Crystal  Symmetry  Functional  V/N [Å3/atom]  measured
Zr₄Co₂Zn₅ intermetallic  No. 10  r2SCAN  17  -
yttrium scandium aluminum oxide (YSc₂AlO)  No. 123  r2SCAN  18  -
NdP5O14  Pmna  r2SCAN  13  NdP5O14 (P21/c): volume 12.81 Å³/atom (180 K, diffraction)
Ca₄RhAg intermetallic  No. 15  r2SCAN  29  -